We ran MACE-MPA-0+D3(BJ) (machine-learned potential) on monoclinic InSbSe3 (C2/m) and found that its average volume per atom is 26 Å³/atom.
We ran PBE on chalcopyrite MgSiP2 and found that its average volume per atom is 21 Å³/atom. Experimentally, it has a volume of 20.65 Å³/atom (diffraction).
We ran PBE on orthorhombic TiZrO4 (Pmmm) and found that its average volume per atom is 12 Å³/atom.
When monoclinic Bi3SbTe6 (Pm) is calculated with PBE+D3(BJ), the average volume per atom is 33 Å³/atom.
We ran Stillinger-Weber (force field) on triclinic HgZnCd6Se8 (P1) and found that its average volume per atom is 27 Å³/atom.
When Al2AsP (P-4m2) is calculated with r²SCAN+D3(BJ), the average volume per atom is 21 Å³/atom.
When MnFe2Ni (P4mm) is calculated with PBEsol, the average volume per atom is 11 Å³/atom.
We ran PBEsol on TiRh3 (Pm-3m) and found that its average volume per atom is 14 Å³/atom. In the lab, it shows a volume of 13.96 Å³/atom (diffraction).
We ran PET-OMat-S (machine-learned potential) on Ni3RuSi8 (Pm-3m) and found that its average volume per atom is 14 Å³/atom.
We ran PBE on cubic TiZrSr2O6 (Fm-3m) and found that its average volume per atom is 13 Å³/atom.
We ran PBEsol on orthorhombic MoWSi4 (Cmme) and found that its average volume per atom is 13 Å³/atom.
We ran MACE-MPA-0 (machine-learned potential) on monoclinic Sn3Ge3SeS2Te3 (Cm) and found that its average volume per atom is 28 Å³/atom.
When tetragonal CdKSb (P4/nmm) is calculated with SevenNet-l3i5 (machine-learned potential), the average volume per atom is 33 Å³/atom.
We ran PBEsol on hexagonal InNiTh (P-62m) and found that its average volume per atom is 21 Å³/atom.
We ran PBEsol+U on cubic perovskite MgCsF3 and found that its average volume per atom is 15 Å³/atom.
We ran PET-MAD-S 1.6 (machine-learned potential) on monoclinic Sn2Ge3SiN8 (Pm) and found that its average volume per atom is 13 Å³/atom.
When NbP (Fdd2) is calculated with PBE, the average volume per atom is 16 Å³/atom.
When triclinic ZrHfBr2Cl6 (P1) is calculated with PBE+D3(BJ), the average volume per atom is 29 Å³/atom.
When Zn6S2Se3Te (Pm) is calculated with PBEsol, the average volume per atom is 22 Å³/atom.
When monoclinic Nb2PdS3Se3 (Cm) is calculated with PBE+D3(BJ), the average volume per atom is 20 Å³/atom.
When rhombohedral ZnHgSSe (R3m) is calculated with Stillinger-Weber (force field), the average volume per atom is 24 Å³/atom.
When cubic perovskite TiCaO3 is calculated with AM05+U, the average volume per atom is 12 Å³/atom. In the lab, TiCaO3 (Pnma) shows a volume of 11.18 Å³/atom (298 K, diffraction).
We ran MACE-MPA-0 (machine-learned potential) on orthorhombic Hf3Sn2GeSi2O16 (Pmm2) and found that its average volume per atom is 11 Å³/atom.
We ran PET-MAD-S 1.6 (machine-learned potential) on cubic InSc3 and found that its average volume per atom is 23 Å³/atom. Experiment gives InSc3 (P63/mmc) a volume of 23.13 Å³/atom (diffraction).